Simulation summary

[r²SCAN] orthorhombic ZnMnO2 (Pna21): atomic volume = 12.4 Å³/atom
[r2SCAN+U] monoclinic FeO (C2/c): atomic volume = 10.5 Å³/atom [lab value: FeO (R-3m): volume = 10.07 Å³/atom (8 K, diffraction)]
[r2SCAN+U] Cs5Fe2(N3)F10 (C2/m): atomic volume = 22.0 Å³/atom
[r²SCAN] CaAlH5 (C2/c): atomic volume = 10.1 Å³/atom [lab value: CaAlH5 (P21/c): volume = 10.15 Å³/atom (diffraction)]
[r²SCAN] NbO2F (P3121): atomic volume = 15.1 Å³/atom
[r²SCAN] trigonal Fe7Ir8 (P-3m1): atomic volume = 13.4 Å³/atom
[rev-vdW-DF2] rhombohedral YHBr (R-3m): atomic volume = 20.0 Å³/atom
[r²SCAN] tetragonal CaSO4 (P42/mcm): atomic volume = 13.3 Å³/atom [lab value: CaSO4 (Cmcm): volume = 12.73 Å³/atom (diffraction)]
[r²SCAN] tetragonal ZrTi2Ru (P4/nmm): atomic volume = 17.4 Å³/atom
[PBE] tetragonal K2NiPdF6 (I4/m): atomic volume = 14.7 Å³/atom
[r2SCAN+rVV10] orthorhombic Cs2TcMnAs2 (Pccm): atomic volume = 27.6 Å³/atom
[r²SCAN] tetragonal Mn3GaH (P4mm): atomic volume = 11.2 Å³/atom
[r2SCAN+rVV10] tetragonal Na4HgF4 (I4/mmm): atomic volume = 14.5 Å³/atom
[r²SCAN] orthorhombic Cs3LaBi2 (Ibam): atomic volume = 56.9 Å³/atom
[r2SCAN+U] orthorhombic CsMnCrF6 (Imma): atomic volume = 16.3 Å³/atom
[HSEsol] cubic Ba2AgP (Fm-3m): atomic volume = 30.0 Å³/atom